Q: What does PBE+D3(BJ) give for trigonal BiSbTe2 (space group P3m1)?
A: The volume per atom is 32.4 Å3/atom.

Task: estimate the SevenNet-0 (machine-learned potential) result for rhombohedral Cd5SSe2Te2 (space group R3m) (under uniaxial strain of +0.5% in the [0001] direction).
Answer: volume per atom 31.7 Å3/atom

Task: estimate the GGA-PBE result for Ga2AlN3 (space group Cm) (-1.5% uniaxial strain along [100]).
Answer: volume per atom 11.4 Å3/atom

Task: estimate the PBE+D3(BJ) result for tetragonal Cs2Na2OBr2 (space group I4/mmm).
Answer: volume per atom 36.1 Å3/atom

Q: What does GGA-PBEsol give for tetragonal ZrTa2 (space group I4/mmm)?
A: The volume per atom is 19.2 Å3/atom.

Task: estimate the PBE+U result for orthorhombic Ba4La2Fe6O13 (space group Fmmm).
Answer: volume per atom 15.9 Å3/atom

Q: What does PET-OMat-S (machine-learned potential) give for monoclinic ZrNbRu2Si2 (space group Pm) ((010) biaxial strain, ε = +2%)?
A: The volume per atom is 15.7 Å3/atom.

Task: estimate the PBE+D3(BJ) result for trigonal Ga2TeSe (space group P3m1) ((0001) biaxial strain, ε = +0.8%).
Answer: volume per atom 27.4 Å3/atom

Q: What does GGA-PBE give for orthorhombic Nb2F (space group Fmmm)?
A: The volume per atom is 16.3 Å3/atom.

Task: estimate the EAM (force field) result for CoCuAl2 (space group P4/mmm) (at 4 GPa).
Answer: volume per atom 12.9 Å3/atom

Task: estimate the r²SCAN result for orthorhombic HfNb7N8 (space group Cmmm).
Answer: volume per atom 10.9 Å3/atom

Q: What does GFN1-xTB (tight binding) give for Ag2I3 (space group R-3c) (at 2 GPa)?
A: The volume per atom is 31.1 Å3/atom.

Task: estimate the GGA-PBEsol result for rhombohedral Hf2TiNbN4 (space group R3m) ((0001) biaxial strain, ε = -2%).
Answer: volume per atom 10.4 Å3/atom

Q: What does PET-OMat-S (machine-learned potential) give for monoclinic Sc2BiFeO6 (space group Cm) ((001) biaxial strain, ε = -1%)?
A: The volume per atom is 17.7 Å3/atom.

Experiment gives Ba2N (R-3m) at ambient pressure a volume of 35.03 Å³/atom (293 K, diffraction).
Task: estimate the GGA-PBE result for rhombohedral Ba2N (space group R-3m) (0.5 GPa).
Answer: volume per atom 34.5 Å3/atom

Task: estimate the GGA-PBE result for orthorhombic HfGeSi2O8 (space group P222_1).
Answer: volume per atom 10.7 Å3/atom